First-principles data

formula  symmetry  system  measured  theory  result
Cu5Ge  R32, no. 155  -  -  DFT-r2SCAN  a-axis length 4.455 Å; cell parameter along the c axis 12.57 Å; theoretical density 8.998 g/cc; mean NN distance 2.565 Å
Se6Sn2Ti  C2/m, no. 12  uniaxially strained by -1.2% along [010]  -  r²SCAN+D3(BJ)  a-axis length 13.94 Å; length of lattice vector b 3.692 Å; cell parameter along the c axis 9.077 Å; theoretical density 5.602 g/cc; mean NN distance 2.628 Å; shortest bond length from Se to its first coordination sphere 2.582 Å
HfO4Zn2  C2/m, no. 12  -  -  DFT-r2SCAN  a-axis length 11.03 Å; length of lattice vector b 3.248 Å; cell parameter along the c axis 5.209 Å; theoretical density 6.961 g/cc; mean NN distance 1.942 Å; lattice parameter β (conventional cell) 107.4 degrees
Ag2GeS2Te  Imm2  -  -  DFT-r2SCAN  a-axis length 4.136 Å; length of lattice vector b 12.02 Å; cell parameter along the c axis 6.104 Å; theoretical density 5.256 g/cc; mean NN distance 2.390 Å; mean Ag–neighbor distance (4 nearest neighbors) 2.612 Å
AsBa2  I4/mmm, no. 139  -  a = 5.13, c = 17.36 Å (diffraction)  DFT-r2SCAN  a-axis length 5.043 Å; cell parameter along the c axis 17.99 Å; theoretical density 5.076 g/cc; mean NN distance 3.361 Å; mean As–neighbor distance (9 nearest neighbors) 3.547 Å
Al4InSb5  Cm, no. 8  -  -  DFT-r2SCAN  a-axis length 14.65 Å; length of lattice vector b 4.421 Å; cell parameter along the c axis 10.82 Å; theoretical density 4.528 g/cc; mean NN distance 2.686 Å; lattice parameter β (conventional cell) 119.5 degrees
CuPt2Y2  Immm, no. 71  -  -  DFT-r2SCAN  a-axis length 4.258 Å; length of lattice vector b 5.708 Å; cell parameter along the c axis 8.259 Å; theoretical density 10.45 g/cc; mean NN distance 2.714 Å
FLaS  P4/nmm, no. 129  -  a = 4.042, c = 6.96 Å (powder X-ray diffraction), density 5.581 g/cm³ (tetragonal PbFCl type, X-ray density)  DFT-r2SCAN  a-axis length 4.049 Å; cell parameter along the c axis 6.965 Å; theoretical density 5.524 g/cc; mean NN distance 2.700 Å; minimum pair distance r_min around La sites 2.582 Å
Pt3S3SeTe2  P3m1, no. 156  -  -  r²SCAN+D3(BJ)  a-axis length 3.758 Å; cell parameter along the c axis 15.08 Å; theoretical density 9.143 g/cc; mean NN distance 2.511 Å; shortest bond length from Te to its first coordination sphere 2.612 Å; longest Te–neighbour distance in the first coordination sphere 2.613 Å
MgAu2ZnAl  P3m1  -  -  DFT-r2SCAN  a-axis length 4.446 Å; cell parameter along the c axis 5.248 Å; theoretical density 9.437 g/cc; mean NN distance 2.562 Å
Ba3Lu2O7  I4/mmm, no. 139  6 GPa  -  DFT-r2SCAN  a-axis length 4.207 Å; cell parameter along the c axis 21.50 Å; theoretical density 7.629 g/cc; mean NN distance 2.251 Å; shortest bond length from Ba to its first coordination sphere 2.516 Å; longest Ba–neighbour distance in the first coordination sphere 2.988 Å
hexagonal Na3Sb  -  -  a = 5.366 Å (Na3As type), density 2.67 g/cm³ (hexagonal, calculated from crystal structure)  DFT-PBEsol  a-axis length 5.304 Å; cell parameter along the c axis 9.433 Å; theoretical density 2.756 g/cc; mean NN distance 3.100 Å
Ru3W  I4/mmm, no. 139  -  -  DFT-r2SCAN  a-axis length 3.828 Å; cell parameter along the c axis 7.701 Å; theoretical density 14.33 g/cc; mean NN distance 2.707 Å
Rb3Au2I  Immm  -  -  DFT-HSE06  a-axis length 5.122 Å; length of lattice vector b 7.274 Å; cell parameter along the c axis 15.40 Å; theoretical density 4.499 g/cc; mean NN distance 3.591 Å; mean Rb–neighbor distance (6 nearest neighbors) 3.630 Å
As3GaIn3Sb  Pm, no. 6  uniaxially strained by -0.75% along [001]  -  DFT-r2SCAN  a-axis length 7.491 Å; length of lattice vector b 4.328 Å; cell parameter along the c axis 7.459 Å; theoretical density 5.528 g/cc; mean NN distance 2.585 Å; shortest bond length from Sb to its first coordination sphere 2.633 Å
BaZnPH  P3m1  -  -  DFT-r2SCAN  a-axis length 4.223 Å; cell parameter along the c axis 5.038 Å; theoretical density 5.009 g/cc; mean NN distance 2.107 Å